Calculated properties

RbCaVCl6 in P312 / HSE06 (remark: doubtful) / theoretical largest energy gap near the Fermi level 2.844 eV
La3Ir3Ga2 in P2_1/m, neutral La vacancy (V_La) (8-fold site), 32-atom cell, μi = μi(pure element) / HSE06 (remark: doubtful: it includes the strain energy of another functional's geometry) / formation energy E_f 3.6 eV
SrMn2F6 in P-31m, neutral F vacancy (V_F), 27-atom supercell / r²SCAN / total spin moment per cell 29 Bohr magnetons / maximum local spin moment 4.434 Bohr magnetons
Cu4Zn2SnGeSe8 in Amm2 / r²SCAN / reflectance R at λ = 589 nm 24.76 % / refractive index at 589 nm 2.793 / k at 589 nm 0.680 / refractive index at 193 nm 2.393 / k at 193 nm 1.884
La2GaTe in Cmcm, Cd replacing Ga (Cd_Ga), 1 of 8 replaced / r²SCAN / lattice constant a 4.652 angstrom / cell parameter along the b axis 24.55 angstrom / length of lattice vector c 4.459 angstrom / mean distance between the dopant and its 2 nearest neighbours 2.940 angstrom / relative change in mean atomic volume 0.754 %
Ni in Fm-3m, (311)-oriented surface, slab thickness = 11.5 Å / LDA / theoretical energy band gap 0.0 eV; vs experimental value: bulk Ni (Fm-3m): band gap 0 eV (a metal, no gap)
Mn2AuN in R-3m, (11-20)-oriented surface, slab thickness = 7.2 Å / PBEsol+DMFT / largest long-lived d-shell local moment in the paramagnetic state 3.628 Bohr magnetons / max. d-shell μ_inst 3.797 Bohr magnetons
LaIr2SnGe in P4/nmm / r²SCAN / density of states within about 0.4 eV of the Fermi energy 0.539 states/eV per atom
Sc2IrO6 in P42/mnm, Yb substituting for Sc, 1 in 8 / HSE06 / density of states within about 0.4 eV of the Fermi energy 0.299 states/eV per atom
ordered Hf0.5Ti0.5Ag in P4mm / optB86b-vdW / density of states within about 0.2 eV of the Fermi energy 0.592 states/eV per atom / average Fermi velocity 3.999 10⁵ m/s
Ti4W4C5 in R3m / HSE06 / density of states within about 0.4 eV of the Fermi energy 0.328 states/eV per atom
Y4RuIr2 in R-3m, (0001)-oriented surface, slab thickness = 15.5 Å / BLYP / density of states within about 0.2 eV of the Fermi energy 0.553 states/eV per atom
α-cristobalite SiO2 in P4_12_12 / PBEsol / atomic volume 15 Å³/atom; vs experimental value: volume 14.27 Å³/atom (296 K, diffraction)
Mn6Fe6Co2Ni in Cm / PBEsol / heat of formation 0.0 eV per atom
Mg2Sc2Cu in I4/mmm, (110)-oriented surface, slab thickness = 6.9 Å / r²SCAN / theoretical energy band gap 0.0 eV
SrAuZnSi2 in I-4m2, neutral Au vacancy (V_Au), 25-atom cell, μi = μi(pure element) / r²SCAN+SOC / formation energy E_f 1.5 eV